First-principles data

We ran RPBE on In2GaAlO6 (#146) and found that its calculated E_gap is 2.02 eV. We ran HSE06@PBE on BaSrGa4Te8 (#5) (-0.75% axial strain in the [001] direction) and found that its calculated E_gap is 0.66 eV. We ran PBE on V10Sn3Si3 (#189) ((10-10) biaxial strain, ε = -3.6%) and found that its calculated E_gap is 0.00 eV. We ran HSE06@PBE on Ga2AlBN4 (#156) (under an applied pressure of 6 GPa) and found that its calculated E_gap is 4.62 eV. As measured, unstrained PbFCl (P4/nmm) has a band gap of 5.2 eV (single crystal, reflection spectroscopy). When matlockite (PbFCl) (-2.25% (001) biaxial strain, out-of-plane dimension fixed) is calculated with HSE06, the calculated E_gap is 4.45 eV. When unstrained AlCu (body-centered orthorhombic) is measured, the band gap is 0 eV (metallic, no gap). We ran r2SCAN on AlCu (P-6m2) (-1% uniaxial strain along [1-100]) and found that its calculated E_gap is 0.00 eV. When CoTi (#221) (at the lattice parameters of CoFe) is calculated with LAK, the calculated E_gap is 0.00 eV. We ran PBEsol on a 2D sheet of GeIn2Te4 (strained +1.5% along both in-plane axes) and found that its calculated E_gap is 0.00 eV. When WTaIrPt (#25) (under an applied pressure of 12 GPa) is calculated with PBEsol, the calculated E_gap is 0.00 eV. We ran PBE on TaTi2C3 (#71) ([001]–[100] shear strain: +4.5%) and found that its calculated E_gap is 0.00 eV. When Hf4Zr3Sn (#25) (-1.5% axial strain in the [010] direction) is calculated with LDA, the calculated E_gap is 0.00 eV. We ran LDA on CdI2-type magnesium diiodide (#164) ((0001) biaxial strain, ε = -1.2%) and found that its calculated E_gap is 3.32 eV. When TiCoCuNi (#99) (at the lattice parameters of TiCoCuAl) is calculated with r²SCAN+rVV10, the calculated E_gap is 0.00 eV. We ran PBEsol on CdHfBi2 (#166) and found that its calculated E_gap is 0.00 eV. We ran LDA on W3MoSe7Te (#156) (+2% axial strain in the [1-100] direction) and found that its calculated E_gap is 0.57 eV. Measurements on unstrained LaAlO3 (perovskite) find a band gap of 5.6 eV (d-state bandgap). We ran r2SCAN on cubic perovskite lanthanum aluminium oxide (-2.25% (001) biaxial strain, out-of-plane dimension fixed) and found that its calculated E_gap is 3.68 eV. When W2Mo2STe7 (Pm) (+2% uniaxial strain along [100]) is calculated with HSE06@PBE, the calculated E_gap is 1.04 eV. We ran HSE06@PBE on AlB5N6 (#8) and found that its calculated E_gap is 3.97 eV. We ran LAK on SrInSn (#194) and found that its calculated E_gap is 0.00 eV. We ran PBEsol+D3(BJ) on germanium carbide (GeC) (#156) and found that its calculated E_gap is 1.98 eV. We ran PBE0@PBE on hafnium zirconate (HfZrO4) (#65) (+3% (001) biaxial strain, out-of-plane dimension fixed) and found that its calculated E_gap is 6.18 eV. When Si0.5Ge0.5 (alloy, amorphous) is measured, the optical gap is 1.45 eV (film, hydrogenated a-Si,Ge:H, about 50 at.% Ge, glow discharge, Tauc plot). We ran HSE06 on zinc-blende SiGe and found that its calculated E_gap is 1.12 eV. Measurements on YN (Fm-3m) find a band gap of 1.5 eV. When rock-salt YN (Fm-3m) is calculated with HSE06, the calculated E_gap is 1.08 eV. When unstrained C (diamond, Fd-3m) is measured, the band gap is 5.48 eV (0 K). When C (Ia-3) (-1.2% biaxial strain in the (110) plane) is calculated with SCC-DFTB (tight binding), the calculated E_gap is 4.24 eV.